DFT results

orthorhombic Cu₂GeSe₃ by PET-OMat-S (machine-learned potential) (remark: without LO-TO splitting) => highest-frequency Γ mode without LO–TO splitting 252 cm-1
MnCuZn₆ (P4/mmm), +1% biaxial strain in the (001) plane by HSE06 (remark: without LO-TO splitting) => highest-frequency Γ mode without LO–TO splitting 205 cm-1
Ti₃N₄ (R3̄m) by PET-OMat-S (machine-learned potential) (remark: without LO-TO splitting) => highest-frequency Γ mode without LO–TO splitting 685 cm-1
Y₃LuB₄ (Cm), +1.6% biaxial strain in the (001) plane by GGA-PBEsol (remark: without LO-TO splitting) => highest-frequency Γ mode without LO–TO splitting 910 cm-1
orthorhombic CrB, +3.6% shear strain between [100] and [010] by GGA-PBEsol (remark: without LO-TO splitting) => highest-frequency Γ mode without LO–TO splitting 836 cm-1
Ag2MnSiS3Se (Cm) by HSE06 (remark: without LO-TO splitting) => highest-frequency Γ mode without LO–TO splitting 502 cm-1
CsPN2 (Fd-3m) by GGA-PBEsol (remark: without LO-TO splitting) => highest-frequency Γ mode without LO–TO splitting 1185 cm-1
Al3P2As (Pmn21) by r²SCAN (remark: without LO-TO splitting) => highest-frequency Γ mode without LO–TO splitting 458 cm-1
InGa₂N₂As (Imm2), -0.75% biaxial strain in the (001) plane by MACE-MPA-0 (machine-learned potential) (remark: doubtful: it relaxed to a cell whose proportions differ from the given one's by over 8%; without LO-TO splitting) => highest-frequency Γ mode without LO–TO splitting 453 cm-1
Ca₂CuO₃ (Immm), -1% biaxial strain in the (100) plane by HSE06 (remark: without LO-TO splitting) => highest-frequency Γ mode without LO–TO splitting 686 cm-1; vs lab value: unstrained Ca2CuO3 (Immm): highest zone-centre phonon 670 cm⁻¹ (powder, FTIR transmission)
SrPbSO₆ (P312) by vdW-DF2 (remark: without LO-TO splitting) => highest-frequency Γ mode without LO–TO splitting 627 cm-1
ZnSc2GeN4 (I-4), on the lattice of ZnSc2SnN4 by PET-MAD-S 1.6 (machine-learned potential) (remark: without LO-TO splitting) => highest-frequency Γ mode without LO–TO splitting 621 cm-1
TaRuNiCu (Pmmm), -1.6% biaxial strain in the (001) plane by HSE06 (remark: without LO-TO splitting) => highest-frequency Γ mode without LO–TO splitting 262 cm-1
HfSiC₂ (P6₃mc), at 5 GPa by r²SCAN (remark: without LO-TO splitting) => highest-frequency Γ mode without LO–TO splitting 885 cm-1
RhAl₃ (Cmcm) by HSE06 (remark: without LO-TO splitting) => highest-frequency Γ mode without LO–TO splitting 400 cm-1
Ti₂Ag (I4/mmm), +2% uniaxial strain along [100], other dimensions held by r²SCAN (remark: without LO-TO splitting) => highest-frequency Γ mode without LO–TO splitting 289 cm-1
Zr₂PtS₄Se₂ (P3m1) by rVV10 (remark: without LO-TO splitting) => highest-frequency Γ mode without LO–TO splitting 320 cm-1
CdHgZn₂S₄ (Cm), at 2 GPa by SevenNet-0 (machine-learned potential) (remark: without LO-TO splitting) => highest-frequency Γ mode without LO–TO splitting 295 cm-1
NaK2P (Fm-3m) by r²SCAN (remark: without LO-TO splitting) => highest-frequency Γ mode without LO–TO splitting 166 cm-1
Cu6SnGe (P-6m2) by SevenNet-0 (machine-learned potential) (remark: without LO-TO splitting) => highest-frequency Γ mode without LO–TO splitting 222 cm-1
Zr3Ga (P63/mmc) by LDA (remark: without LO-TO splitting) => highest-frequency Γ mode without LO–TO splitting 232 cm-1
W₃Ir (Pm3̄n) by GGA-PBEsol (remark: without LO-TO splitting) => highest-frequency Γ mode without LO–TO splitting 264 cm-1
NiRh₂Ga₃ (P4/mmm) by GGA-PBEsol (remark: without LO-TO splitting) => highest-frequency Γ mode without LO–TO splitting 239 cm-1
Zr₃S₄Te₂ (P3m1), -2% biaxial strain in the (0001) plane by rVV10 (remark: without LO-TO splitting) => highest-frequency Γ mode without LO–TO splitting 325 cm-1